Simulation summary

EAM (force field) gives hcp gold a mean atomic volume of 17 Å³ per atom. As measured, it has a volume of 17.77 Å³/atom (diffraction).
r2SCAN gives tetragonal GaBSi$_4$P$_2$ (I-4) (remark: doubtful) a m$_e$* of 0.32 m₀.
SOGGA gives tetragonal Co$_3$Zn(110) (P4/mmm) (thickness t = 8.9 Å) a γ$_{surf}$ of 2.5 J/m^2.
SevenNet-l3i5 (machine-learned potential) predicts that Y2ScTi3Pt3 (Amm2) has a mean atomic volume of 20 Å³ per atom.